formula & symmetry & case & functional & remark & ω_max(Γ) [cm⁻¹] & measured \\
\hline
UNi5 & F-43m & +3% biaxial strain in the (001) plane & MACE-MPA-0 (machine-learned potential) & without LO-TO splitting & 321 & - \\
Al8Pb & I4/mmm & - & hybrid DFT (HSE06) & without LO-TO splitting & 283 & - \\
Ag12In3Sn & Im-3m & - & PET-OMAD-S (machine-learned potential) & without LO-TO splitting & 158 & - \\
PtCuNi2Al4 & Amm2 & - & MACE-MPA-0 (machine-learned potential) & doubtful: it relaxed to a cell whose proportions differ from the given one's by over 8%; without LO-TO splitting & 359 & - \\
cooperite (platinous sulfide) & - & - & DFT (PBEsol) & without LO-TO splitting & 478 & - \\
InB4N5 & Imm2 & - & GFN1-xTB (tight binding) & doubtful: it relaxed to a cell whose proportions differ from the given one's by over 8%; without LO-TO splitting & 1035 & - \\
CoNi6Sb & P4/mmm & - & PET-OMat-S (machine-learned potential) & without LO-TO splitting & 266 & - \\
V5RuGe2 & P-4m2 & - & HSE03 & without LO-TO splitting & 311 & - \\
ordered Cs0.5Rb0.5H & P4/mmm & - & PET-MAD-S 1.6 (machine-learned potential) & without LO-TO splitting & 762 & - \\
WRu8 & I4/mmm & - & DFT (r2SCAN) & without LO-TO splitting & 226 & - \\
coronene & P21/c & - & rVV10 & without LO-TO splitting & 3118 & - \\
RuNiAl & P3m1 & - & DFT (r2SCAN) & doubtful; without LO-TO splitting & 372 & - \\
K3NbO8 & I-42m & - & DFT (PBEsol) & without LO-TO splitting & 911 & highest zone-centre phonon = 840 cm⁻¹ (powder, room-temperature Raman) \\
Li4UO5 & I4/m & +2.25% biaxial strain in the (001) plane & DFT (r2SCAN) & without LO-TO splitting & 704 & - \\
Cu2CdSnTe4 & Pmm2 & - & PET-MAD-S 1.6 (machine-learned potential) & without LO-TO splitting & 185 & Cu2CdSnTe4 (I-42m): highest zone-centre phonon = 196 cm⁻¹ (powder, Raman) \\
HgGe2SnTe4 & Cmmm & - & PET-OMat-S (machine-learned potential) & without LO-TO splitting & 135 & - \\
Zr3TiIn2C2 & P3m1 & - & SevenNet-l3i5 (machine-learned potential) & without LO-TO splitting & 495 & - \\
Sc3GeN & Pm-3m & - & DFT (PBEsol) & without LO-TO splitting & 556 & - \\
AgZn2GaTe4 & I-42m & - & SevenNet-0 (machine-learned potential) & without LO-TO splitting & 182 & - \\
ordered ZnS0.8Te0.2 & I-4 & - & Stillinger-Weber (force field) & without LO-TO splitting & 453 & - \\
Ir2CdGa & Fm-3m & - & DFT (LDA) & without LO-TO splitting & 217 & - \\
Sc4Pt3In & R-3m & - & hybrid DFT (HSE06) & without LO-TO splitting & 252 & - \\
CdHf2Mo & P4/mmm & - & PET-MAD-S 1.6 (machine-learned potential) & without LO-TO splitting & 206 & - \\
Fe2Ni3Cu & P4/mmm & - & EAM (force field) & without LO-TO splitting & 300 & - \\